First-principles data

Q: What does r²SCAN give for full-Heusler AlFeCo2?
A: The density of states within about 0.4 eV of the Fermi level is 0.328 states/eV per atom, the spin polarisation near the Fermi level is 9.54 % and the largest spin moment on one atom is 2.886 μB.
As measured, CoFe0.5Al0.5 (Pm-3m) has an ordered moment of 2.68 μB (film, 10 nm, for Fe, 300 K, XMCD sum rules).